When AgMnO2 (C2/m) (-2% biaxial strain in the (100) plane) is calculated with GGA-PBEsol (remark: not the ground state; without LO-TO splitting), the highest-frequency Γ mode without LO–TO splitting is 607 cm-1.
When Zr₂AuC (P6₃/mmc, No. 194) is calculated with HSE, the theoretical E_gap is 0.00 eV.
We ran r²SCAN on BeZnS2 (P-4m2) (-1.5% biaxial strain in the (001) plane) and found that its strain along the (001) plane normal is 1.531 %.
We ran r²SCAN on Ti₃FeRh₂ (P4/mmm, No. 123) (on the lattice of Zr3FeRh2) (remark: doubtful) and found that its magnetic moment is 0.19 μB per atom.
When MgIn2Te4 (I4/m) is calculated with GGA-PBEsol, the softest optical mode frequency at q = 0 (negative if unstable) is 39.84 cm-1.
We ran r²SCAN on SnGe₂ (Imm2, No. 44) and found that its formation energy from the elements is 0.04 eV atom⁻¹.
When FeCo₃B₂ (Fmm2, No. 42) is calculated with r²SCAN, the crystal density is 8.054 g cm⁻³, the ⟨d_NN⟩ is 2.115 Å, the unit-cell parameter a is 4.140 Å, the lattice constant b is 7.199 Å, the c-axis length is 7.036 Å and the mean interatomic distance between iron and its 15 nearest neighbouring atoms is 2.468 Å.
We ran PET-MAD-S 1.6 (machine-learned potential) on RuTi₃CN (Amm2, No. 38) and found that its formation energy from the elements is -0.83 eV atom⁻¹.
When YInS₃ (Cmc2₁, No. 36) (on the lattice of ScInS3) is calculated with PET-OMat-S+D3(BJ) (machine-learned potential), the softest optical mode frequency at q = 0 (negative if unstable) is 27.34 cm-1.
We ran PET-OMat-S (machine-learned potential) on CoTaO₃ (R-3, No. 148) and found that its volume per atom is 11.6 Å^3/atom.
When Cu₄SnSiS₆ (Cm, No. 8) is calculated with SCAN, the theoretical E_gap is 0.50 eV. As measured, Cu2Sn0.5Si0.5S3 (alloy, Cc) has a band gap of 1.4 eV.
We ran GFN1-xTB (tight binding) on Mo₃SSe₄Te (Cm, No. 8) (-3.6% biaxial strain in the (100) plane) (remark: doubtful: it relaxed to a cell whose proportions differ from the given one's by over 8%) and found that its theoretical direct band gap is 1.193 eV.
We ran MS0 on MgSiO₃ post-perovskite (Cmcm, No. 63) and found that its formation energy from the elements is -2.74 eV atom⁻¹. In experiments on MgSiO3 (I), the formation enthalpy is -1548.9 kJ/mol (298.15 K, HF solution calorimetry).
We ran r2SCAN+SOC on In₂AlGaN₃Sb (Pm, No. 6) and found that its volume per atom is 16.9 Å^3/atom.
When Y₄Ga₂Al (R-3m, No. 166) (on the lattice of Ca4Ga2Al) is calculated with r²SCAN (remark: doubtful), the electron-phonon resistivity at 300 K is 239.6 μΩ-cm.
When MoNb₂W₃ (P4/mmm, No. 123) is calculated with PBEsol+SOC, the theoretical E_gap is 0.00 eV.